## tetragonal CFeY (P4₂/mmc, #131), lutetium substitutional on yttrium (Lu_Y), 1 out of 8
BLYP results
remark: doubtful: it includes the strain energy of another functional's geometry
substitution energy E_sub: 0.10 eV

## K2IrBr6 (C2/m)
r²SCAN results
smallest interatomic separation: 2.471 angstrom

## orthorhombic HfLaNO₂ (I2₁2₁2₁, #24), neutral nitrogen vacancy defect (Vac_N), periodic cell with 30 atoms
r²SCAN results
calculated width of the largest electronic gap close to EF: 1.272 eV
calculated electronic gap between occupied and empty levels: 0.080 eV
observed: undoped HfLaNO2 (Pnma): band gap = 3.35 eV

## Ni2Ge (P63/mmc), Ta substituting for Ge, 25% Ta
r²SCAN results
a-axis lattice constant: 4.049 angstrom
c: 5.018 angstrom
average bond length at the dopant site (11 nearest neighbors): 2.574 angstrom
ΔV/V (per-atom volumes): 3.255 %

## triclinic Ca₃Cu₈Ga₃ (P-1, #2), neutral antisite copper on the calcium sublattice (Cu_Ca) (15-fold site), periodic cell with 28 atoms
PBEsol results
D(E) averaged from about 0.4 eV below to about 0.4 eV above EF: 0.392 states/eV per atom

## Ba2AgCu (P21/m)
HSE06 results
remark: doubtful: it includes the strain energy of another functional's geometry
heat of formation: -0.12 eV/atom

## orthorhombic N₂OTaY (Pmc2₁, #26), neutral oxygen vacancy defect (Vac_O), periodic cell with 40 atoms
r²SCAN results
maximum host-atom displacement: 0.736 angstrom

## trigonal AsCuMg (11-20) surface (P3m1, #156), 6.2 Å thick layer
HSE06 results
calculated Eg^dir: 0.833 eV

## orthorhombic AsBa₄Br₅ (100) surface (Immm, #71), 9.7 Å thick layer
HSE03 results
calculated Eg^dir: 1.530 eV

## monoclinic CsNbSe₃TeTl₂ (Cm, #8)
PBEsol results
volume per atom: 33.7 Å^3/atom

## monoclinic Bi₂Mg₂Sr (110) surface (C2/m, #12), 9.0 Å thick layer
HISS results
calculated Eg^dir: 1.400 eV

## Co6Pd2Ni (C2/m)
PET-OMat-S (machine-learned potential) results
bulk modulus B0: 163 GPa

## monoclinic Au₅Cu₄Ga₂ (100) surface (C2/m, #12), 8.5 Å thick layer
optB88-vdW results
remark: doubtful: it includes the strain energy of another functional's geometry
surface energy per unit area: 1.35 J/m^2

## Ta2CuAl5 (P4/mmm), Mn substituting for Cu, 1 in 4
r²SCAN results
substitution energy E_sub: -0.36 eV

## Cs2InBr3Cl2 (Cm)
PBEsol results
polycrystalline transverse sound velocity: 0.935 km s⁻¹
Debye temperature from elastic wave velocities: 92.92 K

## trigonal Au₂Ga₂MgSr (10-10) surface (P-3m1, #164), 3.9 Å thick layer
r²SCAN+SOC results
remark: doubtful: it includes the strain energy of another functional's geometry
surface energy per unit area: 1.09 J/m^2